Simulation summary

Crystal	Symmetry	System	Method	Remark	Result	observed
hexagonal Ti3Mo3Ge2Si	P-62m, No. 189	+2% axial strain along [0001] at fixed cross-section	HSE06	-	DOS within ~0.2 eV of E_F 0.574 states/eV per atom; strain-induced change in total energy 5.369 meV/atom; uniaxial tensile stress (negative in compression) 5.572 GPa	-
trigonal Y2In3Ga3N8	P3m1, No. 156	-	HSE06	-	calculated band gap 1.58 eV	-
monoclinic TaZrSi4	Cm, No. 8	-	HSE06	-	DOS within ~0.2 eV of E_F 0.368 states/eV per atom	-
rhombohedral BaCu2Al	R-3m, No. 166	-	HSE06	-	formation energy -0.22 eV per atom	-
hexagonal Ni2Co3Pd	P-6m2, No. 187	-	optB88-vdW	-	magnetization M 1.12 μ_B/atom	-
tetragonal CaNiN	P4_2/mmc, No. 131	-	optB86b-vdW	-	formation energy -0.82 eV per atom	-
rhombohedral CaPdAuZn	R3m, No. 160	-	PBEsol	-	V/N 19.9 Å³/atom	-
monoclinic CaAuO2	C2/m, No. 12	-	MACE-MPA-0 (machine-learned potential)	without LO-TO splitting	maximum zone-center phonon frequency (no LO-TO splitting) 528 cm^-1	-
Cu2GeTe3	Imm2	-2.25% uniaxial strain along [001], other dimensions held	PBEsol	-	softest optical mode frequency at q = 0 (negative if unstable) 43.68 cm^-1	-
CaCrMnP2	I-4m2	-1.5% biaxial strain in the (100) plane	PET-OMat-S (machine-learned potential)	-	softest optical mode frequency at q = 0 (negative if unstable) 184.0 cm^-1	-
trigonal InCdBiCl6	P312, No. 149	-	LDA	-	calculated band gap 2.84 eV	-
tetragonal Zr2Al	I4/mcm, No. 140	ε_[100] = +3%, uniaxial	r²SCAN	without LO-TO splitting	maximum zone-center phonon frequency (no LO-TO splitting) 368 cm^-1	-
tetragonal Ba3BeN2O	P4/mmm, No. 123	-	MS1	-	average electron effective mass 0.53 m₀	-
tetragonal AgAlSnS4	I-4, No. 82	(001) plane strained biaxially by +1.6%, remaining dimensions unchanged	r²SCAN	-	softest optical mode frequency at q = 0 (negative if unstable) 56.87 cm^-1; mean high-frequency relative permittivity 5.526; static refractive index n(0) averaged over directions 2.351; optical anisotropy Δn (n_e − n_o) -0.048	-
tetragonal TaNiTi2	P4/mmm, No. 123	-	PET-OMat-S (machine-learned potential)	-	V/N 15.6 Å³/atom	-
Ir2CuAgAl4	C222	-	r²SCAN	without LO-TO splitting	maximum zone-center phonon frequency (no LO-TO splitting) 482 cm^-1	-
trigonal In2Se	P-3m1, No. 164	fixed In2Te cell	r²SCAN	-	DOS within ~0.2 eV of E_F 0.179 states/eV per atom	-
FrInS2	C2/c	-	PET-MAD-S 1.6 (machine-learned potential)	-	formation energy -1.13 eV per atom	-
orthorhombic ZrTi3N2	Imma, No. 74	2 GPa	optB86b-vdW	-	DOS within ~0.4 eV of E_F 0.546 states/eV per atom	-
tetragonal YCuZnAl2	I4mm, No. 107	-	MACE-MPA-0 (machine-learned potential)	-	elastic constant C44 61.20 GPa; ν (Hill average) 0.277; polycrystalline longitudinal elastic wave velocity v_l 5.441 km/s; isotropic aggregate V_S 3.021 km/s; θ_D from the mean sound velocity 381.8 K	-
monoclinic AlIn3Si2S2	C2, No. 5	-	MACE-MPA-0 (machine-learned potential)	-	V/N 25.8 Å³/atom	-
w-BN	P6_3mc, No. 186	-4.5% axial strain along [11-20] at fixed cross-section	r²SCAN	-	strain-induced change in total energy 40.78 meV/atom; uniaxial tensile stress (negative in compression) -50.77 GPa	-
tetragonal Al4NP2As	P-4m2, No. 115	-	MGGAC	doubtful	m_h* (harmonic average over directions) 0.418 m₀	-
monoclinic BaNb2O6	C2/m, No. 12	ε_[001] = -1.6%, uniaxial	HSE06	-	calculated min. direct gap 5.174 eV; strain-induced change in total energy 1.639 meV/atom; uniaxial tensile stress (negative in compression) -2.138 GPa	unstrained BaNb2O6 (C2221): band gap 3.84 eV (powder, diffuse reflectance)
monoclinic Ga3Al2Sb5	C2, No. 5	-	PBEsol	-	formation energy -0.12 eV per atom	-
orthorhombic La2LiCuZn4	Amm2, No. 38	-	HSE06	-	calculated band gap 0.00 eV	-
rhombohedral InGa3PSb3	R3m, No. 160	-	HSE06	-	V/N 28.0 Å³/atom	-
orthorhombic Sc2AlN3	Immm, No. 71	ε_[010] = +3.6%, uniaxial	r²SCAN	-	calculated min. direct gap 2.139 eV	-
cubic CrS2	Pa-3, No. 205	-	r²SCAN+rVV10	-	DOS within ~0.4 eV of E_F 0.139 states/eV per atom; spin polarization near the Fermi level 15.46 %; highest spin moment of any atom 2.632 μB	-
rhombohedral Pb3Sn2S3Se2	R3m, No. 160	-	PBEsol	-	VRH shear modulus G 32.25 GPa; Young's modulus E in the Hill approximation 81.54 GPa; elastic constant C11 98.32 GPa; elastic constant C12 29.66 GPa; elastic constant C13 44.82 GPa; elastic constant C33 83.17 GPa	-
zinc-blende GaN	F-43m	+2.4% biaxial strain in the (110) plane	r²SCAN+D4	-	V/N 11.7 Å³/atom	unstrained GaN (P63mc): volume 11.52 Å³/atom (diffraction)
Zr3Sc3Ru2Pt4	I4/mmm	-	r²SCAN	-	DOS within ~0.4 eV of E_F 0.590 states/eV per atom	-